Calculated properties

Calculations on CdSiO3 (space group R-3) with r²SCAN yield an elastic shear modulus of 76 GPa and a Young's modulus of 201 GPa.
With r2SCAN+rVV10, we obtain for PoO<sub>2</sub> (space group Fm-3m, cubic) an average volume per atom of 13.4 Å³/atom. Measurements on it find a volume of 14.93 Å³/atom (diffraction).
With r2SCAN+rVV10, we obtain for Mn<sub>3</sub>CoTlO<sub>8</sub> (space group R-3m, rhombohedral) a mean sound velocity (Debye average) of 2.15 km s⁻¹, a highest acoustic velocity v<sub>max</sub> over all propagation directions of 6.97 km s⁻¹, a minimum sound velocity over all directions of 1.13 km s⁻¹, a longitudinal acoustic impedance of the polycrystalline aggregate of 23.4 MRayl and a Cahill–Watson–Pohl κ<sub>L</sub>,min at T = 300 K of 0.85 W m⁻¹ K⁻¹.
With r2SCANh, we obtain for BaSrScOsO6 (space group F-43m) an E<sub>form</sub> of -2.79 eV per atom.
Calculations on AlZr<sub>2</sub>Hf (space group P4/mmm, tetragonal) with r²SCAN yield a crystal density of 7.78 g cm⁻³, an E<sub>hull</sub> (compound itself excluded from the hull) of 20 meV per atom, a cohesive energy of 5.62 eV per atom and a density of states at the Fermi level of 0.72 per eV per atom.
Calculations on Cs2TiBr6 (space group Fm-3m) with r²SCAN yield an average volume per atom of 35.2 Å³/atom.
With r²SCAN, we obtain for CuAgCs<sub>2</sub>F<sub>6</sub> (space group I4/mmm, tetragonal) an E<sub>form</sub> of -2.24 eV per atom.
Calculations on Zn<sub>3</sub>Ni<sub>2</sub>Ca (space group P6/mmm, hexagonal) (spin polarization neglected) with r²SCAN yield a calculated VBM–CBM gap of 0.00 eV.
With PBE linear response, mean field, we obtain for L12 MnNi3 (space group Pm-3m) (transition: Curie) a T<sub>C</sub>^MFA (linear response) of 1040 K.
With r²SCAN, we obtain for Tc4AlSi3 (space group I4/mmm) a magnetic moment per atom of 0.00 μB/atom.
Calculations on MgLi<sub>7</sub>N<sub>3</sub> (space group R-3m, rhombohedral) (start: r²SCAN) with G₀W₀@r2SCAN yield a minimum direct G0W0 band gap (r2SCAN starting point) of 4.24 eV and a G₀W₀/r²SCAN gap difference E<sub>g</sub>(direct) − E<sub>g</sub>(fundamental) of 1.03 eV.
With r²SCAN, we obtain for Rh<sub>2</sub>O<sub>3</sub> (space group P2<sub>1</sub>/m, monoclinic) a crystal density of 6.95 g cm⁻³, an E<sub>hull</sub> (compound itself excluded from the hull) of 172 meV per atom and a cohesive energy of 4.60 eV per atom. In experiments on Rh2O3 (phase not stated), the density is 8.2 g/cm³ (hexagonal).
Calculations on Na2GeWO6 (space group R-3) with r²SCAN yield a calculated direct band gap of 3.30 eV.
With r2SCAN+rVV10, we obtain for K<sub>2</sub>Se<sub>3</sub> (space group Cmc2<sub>1</sub>, orthorhombic) a crystal density of 3.51 g cm⁻³, an E<sub>hull</sub> (compound itself excluded from the hull) of -40 meV per atom and a cohesive energy of 2.95 eV per atom. Experimentally, it has a density of 3.31 g/cm³ (directly measured, not X-ray density).
Calculations on W<sub>3</sub>TeSe<sub>2</sub>S<sub>3</sub> (space group P2<sub>1</sub>, monoclinic) with r2SCAN+rVV10 yield an E<sub>form</sub> of -0.67 eV per atom.
Calculations on Al<sub>2</sub>ZnCu<sub>2</sub> (space group P-3m1, trigonal) with r²SCAN yield an elastic shear modulus of 74 GPa and a Young's modulus of 184 GPa.
With r2SCAN+rVV10, we obtain for PtTl<sub>2</sub>I<sub>6</sub> (space group P2<sub>1</sub>/c, monoclinic) an E<sub>form</sub> of -0.45 eV per atom.
With GGA-PBE, we obtain for Fe<sub>3</sub>LiO<sub>5</sub> (space group P2<sub>1</sub>, monoclinic) an E<sub>form</sub> of -1.41 eV per atom.
Calculations on perovskite MnTlF<sub>3</sub> with HSE yield a calculated VBM–CBM gap of 4.36 eV.
With r²SCAN, we obtain for Eu<sub>2</sub>NaO<sub>3</sub> (space group Immm, orthorhombic) a magnetic moment per atom of 2.17 μB/atom.
With r²SCAN, we obtain for Rb4AuI3 (space group I4/mmm) a calculated VBM–CBM gap of 4.00 eV.
With GGA-PBE, we obtain for Ru<sub>5</sub>Ta<sub>3</sub>B<sub>2</sub> (space group P4/mbm, tetragonal) an average volume per atom of 13.4 Å³/atom.
With r²SCAN, we obtain for SrCrHO2 (space group Pmma) an average volume per atom of 11.2 Å³/atom.
Calculations on Zr<sub>5</sub>Ca<sub>2</sub>O<sub>12</sub> (space group P-1, triclinic) with HSE yield a calculated direct band gap of 5.68 eV.